DFT results

Na2NiO2 (P-3m1) by vdW-DF-cx => maximum local spin moment 0.991 μB
Ti2ReMoS8 (P3m1), +6.75% shear strain between [11-20] and [1-100] by PBE+D3(BJ) (remark: doubtful) => density of states N(E) averaged over approximately E_F ± 0.4 eV 0.337 states/eV per atom
rock-salt niobium(IV) carbide (Fm-3m), -4.5% biaxial strain in the (111) plane by MEAM (force field) => average volume per atom 11.2 Å3/atom; vs expt.: unstrained NbC (Fm-3m): volume 11.16 Å³/atom (diffraction)
In2AlPAs2 (Cm), at 1.5 GPa by LDA => longest In bond length in the first coordination shell 2.596 angstrom, ΔV/V -2.036 %